Q: What does HSE give for a free-standing 2D crystal of PbBi$_2$Po$_4$ (R$\bar{3}$m, No. 166) (number of layers: 1)?
A: The calculated band gap is 0.8 eV.

Q: What does HSE06+D3(BJ) give for a free-standing 2D crystal of Ta$_2$Mo$_3$S$_5$Se$_5$ (Cm, No. 8) (number of layers: 1) (remark: doubtful)?
A: The work function is 5.7 eV.

Task: estimate the HSE result for a (111)-cut slab of Rb$_2$ZrBr$_6$ (thickness t ≈ 12 Å (ordered-cell indices), K substitution at the outermost Rb sites).
Answer: E$_{vac}$ − E$_{VBM}$ 7.2 eV

Q: What does HSE give for a (110)-cut slab of NbWMo (t$_{film}$ ≈ 8 Å, surface ∥ parent {10-10}_hex, Co replacing the outermost W)?
A: The N(E) within ~0.2 eV of E$_F$ is 0.584 states/eV per atom.

Q: What does OFR2 give for a neutral vacancy on the nickel sublattice (V$_{\mathrm{Ni}}$) in Mo$_3$Ni (Pm$\bar{3}$n, No. 223) (supercell of 32 atoms)?
A: The N(E) within ~0.4 eV of E$_F$ is 1.084 states/eV per atom.

Q: What does WC give for AuCu$_2$Sn$_3$ (P6$_3$/mmc, No. 194)?
A: The N(E) within ~0.4 eV of E$_F$ is 0.316 states/eV per atom.

Q: What does r²SCAN give for Sc2MoSi2 (P4/mbm)?
A: The V/N is 17 Å^3/atom.

Task: estimate the EAM (force field) result for Ta2Mo (I4/mmm).
Answer: V/N 17 Å^3/atom

Q: What does GGA-PBEsol give for GdCuGe (P6$_3$/mmc, No. 194)?
A: The V/N is 19 Å^3/atom.

Q: What does r²SCAN give for the (100) surface of LaRuCoB2 (I-4m2) (9.4 Å film)?
A: The work function is 4.0 eV.

Q: What does PET-MAD-S 1.6 (machine-learned potential) give for SrMgAg$_2$Zn$_2$ (P$\bar{3}$m1, No. 164)?
A: The second-order elastic constant C$_{44}$ is 18.98 GPa, the Poisson's ratio from the Hill-averaged bulk and shear moduli is 0.296, the polycrystalline P-wave velocity is 3.705 km s⁻¹, the isotropic aggregate V$_S$ is 1.993 km s⁻¹ and the Debye temperature Θ$_D$ from the average sound velocity is 237.6 K.

Q: What does PET-OMat-S (machine-learned potential) give for a molybdenum atom occupying an aluminum lattice site (Mo$_{\mathrm{Al}}$) (next to 8 Al and 3 Mn) in γ2-Mn$_5$Al$_8$ (1-in-16 replacement)?
A: The substitution energy is 0.1 eV.

Task: estimate the M06-SX result for Al$_3$PAs$_2$ (Pm, No. 6).
Answer: calculated widest DOS gap near the Fermi level E$_F$ 2.152 eV and calculated HOMO-LUMO energy gap ΔE$_{HL}$ 2.152 eV

Task: estimate the LDA result for BaMnP$_2$S$_8$ (P$\bar{3}$, No. 147).
Answer: net magnetization 0.2 Bohr magnetons per atom

Q: What does MS-PBEl give for a neutral C interstitial in Nb4Cr4CN3 (Amm2) (24-atom cell, from the pure elements) (remark: doubtful: it includes the strain energy of another functional's geometry)?
A: The formation energy is 1.3 eV.

Q: What does HSE give for a tantalum atom occupying a mercury lattice site (Ta$_{\mathrm{Hg}}$) in β-mercury(II) sulfide (1-in-16 replacement) (remark: doubtful: the moment doesn't fit the electron count, so bands are partly filled on this k-mesh)?
A: The calculated widest DOS gap near the Fermi level E$_F$ is 0.472 eV, the calculated HOMO-LUMO energy gap ΔE$_{HL}$ is 0.000 eV, the net spin magnetic moment per cell is 2.75 μ_B and the highest spin magnetic moment among all atomic sites is 1.126 μ_B.
Experimentally, HgS (F-43m) has an optical gap of 0.54 eV (film, absorption edge from transmission and reflection).

Q: What does HSE give for a tungsten atom occupying an aluminum lattice site (W$_{\mathrm{Al}}$) (6-fold site) in delta-Pd$_2$Al$_3$ (2.38% W-doped)?
A: The N(E) within ~0.4 eV of E$_F$ is 0.217 states/eV per atom.

Task: estimate the r²SCAN result for Ga$_4$NPAs$_2$ (I$\bar{4}$2m, No. 121).
Answer: lattice parameter along the a axis 5.332 Å and cell parameter along the c axis 10.55 Å

Task: estimate the r2SCAN+rVV10 result for a free-standing 2D crystal of MoSSe (Pnnm, No. 58) (number of layers: 1).
Answer: E$_{vac}$ − E$_{VBM}$ 5.8 eV

Task: estimate the vdW-DF-cx result for In substituting for Sn in ZnSnAsSb (Cc) (1 in 8) (remark: doubtful: it includes the strain energy of another functional's geometry).
Answer: substitution energy 0.1 eV

Q: What does HSE give for LaRuCo$_2$ (R3m, No. 160) (remark: doubtful: it includes the strain energy of another functional's geometry)?
A: The E$_{form}$ is -0.1 eV/atom.

Q: What does HISS give for the (010) surface of TiCoNi4Al4 (Cm) (6.1 Å film)?
A: The N(E) within ~0.2 eV of E$_F$ is 0.379 states/eV per atom.

Task: estimate the rev-vdW-DF2 result for a BaCa$_2$Sn(0 0 1) slab (Cmcm, No. 63) (film 9.0 angstroms in thickness).
Answer: work function 2.5 eV

Task: estimate the GGA-PBEsol result for a Zr$_2$Co$_2$Sn(1 0 0) slab (Cmmm, No. 65) (film 3.9 angstroms in thickness).
Answer: work function 3.9 eV